{"formula": "hexagonal MgCaGe", "sg": "No. 189", "xc": "PET-OMat-S (machine-learned potential)", "bulk modulus [GPa]": 46}
{"formula": "trigonal Ga2PdAu2La", "sg": "No. 164", "xc": "PET-OMat-S (machine-learned potential)", "bulk modulus [GPa]": 89}
{"formula": "cubic ZnAg2Sc", "sg": "No. 225", "xc": "r²SCAN", "bulk modulus [GPa]": 98}
{"formula": "orthorhombic RhHf3", "sg": "No. 63", "case": "in the Ti3Rh lattice", "xc": "GGA-PBEsol", "bulk modulus [GPa]": 298}
{"formula": "rhombohedral Al2Mg3S6", "sg": "No. 146", "xc": "GGA-PBEsol", "bulk modulus [GPa]": 40}
{"formula": "trigonal Ga2AlAs2Bi", "sg": "No. 156", "case": "in the Ga2AlAs2Sb lattice", "xc": "GAM", "bulk modulus [GPa]": 54}
{"formula": "orthorhombic Hg2Cd2MgSe5", "sg": "No. 20", "xc": "PET-MAD-S 1.6 (machine-learned potential)", "bulk modulus [GPa]": 47}
{"formula": "tetragonal Al2Sr3O6", "sg": "No. 139", "xc": "SevenNet-0 (machine-learned potential)", "bulk modulus [GPa]": 117}
{"formula": "tetragonal Ir3PtZr2Si4", "sg": "No. 115", "xc": "GGA-PBEsol", "bulk modulus [GPa]": 221}
{"formula": "rhombohedral InKBr3", "sg": "No. 146", "xc": "PET-MAD-S 1.6+D3(BJ) (machine-learned potential)", "bulk modulus [GPa]": 18}
{"formula": "MnIr3Ga4", "sg": "Im-3m", "xc": "PET-OMat-S (machine-learned potential)", "remark": "not the ground state", "bulk modulus [GPa]": 166}
{"formula": "Ni5Cu7", "sg": "P3m1", "xc": "MACE-MPA-0 (machine-learned potential)", "bulk modulus [GPa]": 155}
{"formula": "trigonal Cd3MgSTe3", "sg": "No. 156", "xc": "PET-OMat-S (machine-learned potential)", "bulk modulus [GPa]": 37}
{"formula": "trigonal Pd2Ni3Co", "sg": "No. 156", "xc": "MACE-MPA-0 (machine-learned potential)", "bulk modulus [GPa]": 185}
{"formula": "hexagonal Al2Ni4HfSc", "sg": "No. 187", "xc": "SevenNet-l3i5 (machine-learned potential)", "bulk modulus [GPa]": 150}
{"formula": "tetragonal Mo2Ca2NO5", "sg": "No. 123", "xc": "GGA-PBEsol", "bulk modulus [GPa]": 208}
{"formula": "Co7Ni", "sg": "Fm-3m", "xc": "SevenNet-0 (machine-learned potential)", "bulk modulus [GPa]": 150}
{"formula": "tetragonal Ga3Rh2Fe", "sg": "No. 123", "case": "in the FeRh2Al3 lattice", "xc": "HSE", "bulk modulus [GPa]": 240}
{"formula": "orthorhombic Al3GaP2Sb2", "sg": "No. 38", "xc": "GGA-PBEsol", "bulk modulus [GPa]": 67}
{"formula": "orthorhombic Ba3O", "sg": "No. 67", "xc": "GGA-PBEsol", "bulk modulus [GPa]": 9}
{"formula": "orthorhombic In3Fe2Mn", "sg": "No. 65", "xc": "PET-OMat-S (machine-learned potential)", "bulk modulus [GPa]": 74}
{"formula": "rhombohedral CaSrSSe", "sg": "No. 160", "xc": "MACE-MPA-0 (machine-learned potential)", "bulk modulus [GPa]": 48}
{"formula": "monoclinic BiFe2Sr2SbN", "sg": "No. 8", "xc": "PET-OMat-S (machine-learned potential)", "bulk modulus [GPa]": 53}
{"formula": "BaIn6Pb2", "sg": "P4/mmm", "xc": "PET-OMAD-S (machine-learned potential)", "remark": "doubtful: it relaxed to a cell whose proportions differ from the given one's by over 8%", "bulk modulus [GPa]": 34}
{"formula": "beta-InSe", "sg": "P63/mmc", "case": "started as P63/mmc", "xc": "r2SCAN+D3(BJ)", "bulk modulus [GPa]": 27, "experiment": "InSe (3-layer polytype, R3m): bulk modulus 35 GPa (ultrasonic measurement)"}
{"formula": "orthorhombic Cu2Ag2EuLaGe4", "sg": "No. 21", "xc": "r²SCAN", "bulk modulus [GPa]": 87}
{"formula": "orthorhombic Sc2S2Te", "sg": "No. 71", "xc": "GGA-PBEsol", "bulk modulus [GPa]": 53}
{"formula": "tetragonal SnAlNb4", "sg": "No. 97", "xc": "GGA-PBEsol", "bulk modulus [GPa]": 163}
{"formula": "tetragonal NiTa2Si2", "sg": "No. 127", "xc": "GGA-PBEsol", "bulk modulus [GPa]": 218}
{"formula": "rhombohedral VTlBa2O6", "sg": "No. 148", "xc": "HSE", "remark": "doubtful: the cell is unstable against strain in DFT", "bulk modulus [GPa]": 149}
{"formula": "orthorhombic Pb3SnSc8N2", "sg": "No. 38", "xc": "PET-OMat-S (machine-learned potential)", "bulk modulus [GPa]": 77}
{"formula": "cubic Pt3Si", "sg": "No. 221", "xc": "r²SCAN", "bulk modulus [GPa]": 253}